First-principles data

[PBE] rock-salt tin selenide, (001)-oriented surface, slab thickness = 12.0 Å: surface formation energy = 0.10 J/m2
[LDA] TiNbSi4 [Pmma]: density of electronic states g(E) within roughly 0.4 eV on either side of the Fermi level = 0.357 states/eV per atom
[r2SCAN] HfZr4N5 [C2/m], Va_{Zr}^{0} (site 1 of 2), 30 atoms/cell: density of electronic states g(E) within roughly 0.4 eV on either side of the Fermi level = 0.245 states/eV per atom
[LDA] KHgAs [P6_3/mmc], Sn_{As}, 5.56% Sn-doped: computed HOMO-LUMO energy gap ΔE_HL = 0.000 eV
[GFN1-xTB (tight binding)] face-centered cubic platinum, Va_{Pt}^{0}, 27-atom cell, μ_i = μ_i(pure element): defect formation enthalpy ΔH_f = -0.32 eV [expt.: Pt (fcc, Fm-3m): vacancy formation energy 1.49 eV (monovacancy, from mono- and divacancy analysis of self-diffusion)]
[r²SCAN+rVV10] Zr3MoC4 [C2/m], (010) surface, 6.5 Å film: density of electronic states g(E) within roughly 0.2 eV on either side of the Fermi level = 0.338 states/eV per atom
[PBEsol] HfTiNbVO8 [Pm]: volume = 11.1 A^3/atom
[PBE] YSc2AlN4 [P2/m]: hole effective mass m_h* harmonically averaged over directions = 0.333 m₀
[PBEsol] InGaO3 [R3c]: volume = 11.1 A^3/atom [expt.: InGaO3 (P63/mmc): volume 11.42 Å³/atom (diffraction)]
[HSE06@PBE] Cd2TeS [P-4m2]: computed E_g = 1.15 eV
[PBEsol] Al2BN3 [Cmc2_1]: formation enthalpy = -1.32 eV atom⁻¹
[LDA] GeSi7 [R3m], Ga substituting for Ge, 1 in 4: unit cell dimension a = 3.839 angstrom, unit-cell edge length c = 37.77 angstrom, change in cell volume per atom = 0.044 %
[EAM (force field)] FeCu3 [P4/mmm]: single-crystal elastic constant C44 = 69.86 GPa, Voigt-Reuss-Hill Poisson ratio ν_VRH = 0.360, polycrystalline P-wave velocity = 4.662 km s⁻¹, speed of sound (shear waves, polycrystal) = 2.179 km s⁻¹, elastic Debye temperature θ_D = 320.0 K
[rSCAN] rutile titanium dioxide [P4_2/mnm], (100)-oriented surface, slab thickness = 11.5 Å (remark: doubtful: it includes the strain energy of another functional's geometry): surface formation energy = 1.00 J/m2 [expt.: TiO2 (rutile, P42/mnm): mean surface energy 2.2 J/m² (anhydrous surface)]
[CHGNet 0.3.0 (machine-learned potential)] ThCl4 [I41/amd]: volume = 29.6 A^3/atom [expt.: volume 26.98 Å³/atom (diffraction)]
[r2SCAN] HgCdSTe [P3m1], (11-20)-oriented surface, slab thickness = 6.6 Å: ionization potential (IP) = 5.79 eV
[LDA] alpha-molybdenum disilicide: density of electronic states g(E) within roughly 0.2 eV on either side of the Fermi level = 0.090 states/eV per atom
[PBE] tetragonal rutile vanadium dioxide, (001)-oriented surface, slab thickness = 4.3 Å: nearest-neighbor distance averaged over all atoms = 1.812 angstrom, z_max − z_min of the slab's atomic positions = 2.759 angstrom, closest atom–atom distance = 1.800 angstrom
[PBEsol] TaNbO5 [Pm], Mo_{Ta}, substitution level 1/4: substitution energy = 3.45 eV
[r²SCAN+rVV10] Sn7C [P-43m]: volume = 29.3 A^3/atom
[r2SCAN] PdNi [C2/m], (001) surface, 17.3 Å film: work function = 4.68 eV
[PET-OMat-S (machine-learned potential)] Mn2Fe3 [Fmmm], (010)-oriented surface, slab thickness = 3.9 Å: surface formation energy = 2.39 J/m2
[PBEsol] magnesium metagermanate (MgGeO3) [C2/m] (remark: without LO-TO splitting): highest optical phonon frequency at Γ = 815 cm^-1 [expt.: MgGeO3 (R-3): highest zone-centre phonon 722 cm⁻¹ (powder, Raman and infrared spectroscopy)]
[PBEsol] indium(I) iodide (InI) [C2/c], Cd_{In}, substitution level 1/14: computed HOMO-LUMO energy gap ΔE_HL = 0.000 eV
[PW91] AlBP2 [P-4m2], Si_{P}, substitution level 1/16 (remark: doubtful): total spin moment per cell = 0.342 μB, highest spin magnetic moment among all atomic sites = 0.097 μB
[PBEsol] CdZnSiO4 [I2_12_12_1], Al_{Si}, substitution level 1/4 (remark: doubtful): total spin moment per cell = 1 μB
[RPBE] germanium monosulfide (GeS) [R3m], (11-20)-oriented surface, slab thickness = 11.3 Å (remark: doubtful: it includes the strain energy of another functional's geometry): surface formation energy = -0.05 J/m2
[SevenNet-0+D3(BJ) (machine-learned potential)] HgMgTe2 [R3m]: volume = 34.0 A^3/atom
[PBE] face-centered cubic silver: volume = 17.8 A^3/atom [expt.: volume 17.05 Å³/atom (293 K, diffraction)]
[PBE] MoSi3C4 [P3m1]: density of electronic states g(E) within roughly 0.4 eV on either side of the Fermi level = 0.231 states/eV per atom
[r²SCAN+rVV10] Ge2InSbTe5 [P3m1], As_{Te} (site 3 of 5), substitution level 1/20: substitution energy = 0.40 eV
[r²SCAN+SOC] ThTl3 [Pm-3m], (111) surface, 11.0 Å film (remark: doubtful: it includes the strain energy of another functional's geometry): surface formation energy = 0.69 J/m2